Calculated properties

When unstrained Si (Fd-3m) is measured, the volume is 20.02 Å³/atom (diffraction). With GFN1-xTB (tight binding), we obtain for Si (space group Pm-3m) (-1% biaxial strain in the (111) plane) a volume per atom of 17.2 Å3/atom.

Calculations on Ni₃Tl₂S₂ (space group R-3m) (+3% biaxial strain in the (10-10) plane) with DFT-PBEsol yield a volume per atom of 17.1 Å3/atom.

Calculations on ordered Sr₀.₅Ba₀.₅HfO₃ (space group P4/mmm) (-0.5% uniaxial strain along [110]) with PET-OMAD-S (machine-learned potential) yield a volume per atom of 14.0 Å3/atom.

Calculations on SnSiGe2 (space group Pm) (+0.75% biaxial strain in the (100) plane) with DFT (r2SCAN) yield a volume per atom of 25.1 Å3/atom.

With SevenNet-l3i5 (machine-learned potential), we obtain for TiSiN₂O (space group Cc) a volume per atom of 14.4 Å3/atom.

With DFT-PBE, we obtain for Mn3SO6 (space group R-3) (remark: not the ground state) a volume per atom of 10.8 Å3/atom.

Experiment gives AgCl (Fm-3m) a volume of 21.33 Å³/atom (diffraction). With DFT-PBEsol, we obtain for AgCl (space group P63mc) a volume per atom of 25.4 Å3/atom.

Calculations on La₂Ba₂CuO₆ (space group I4/mmm) with vdW-DF-C09 yield a volume per atom of 16.6 Å3/atom.

Calculations on AlBN₂ (space group P-3m1) with PBE+D3(BJ) yield a volume per atom of 12.2 Å3/atom.

In the lab, unstrained WC (P-6m2) shows a volume of 10.38 Å³/atom (diffraction). Calculations on WC (space group Fm-3m) (-1% biaxial strain in the (110) plane) with DFT-PBEsol yield a volume per atom of 10.1 Å3/atom.

Calculations on MnNi2CoB2 (space group Cm) with PET-OMat-S (machine-learned potential) yield a volume per atom of 9.0 Å3/atom.

Measurements on unstrained Ti (P63/mmc) find a volume of 17.66 Å³/atom (diffraction). Calculations on alpha-Ti (space group P63/mmc) (+1% biaxial strain in the (0001) plane) with MACE-MPA-0 (machine-learned potential) yield a volume per atom of 17.5 Å3/atom.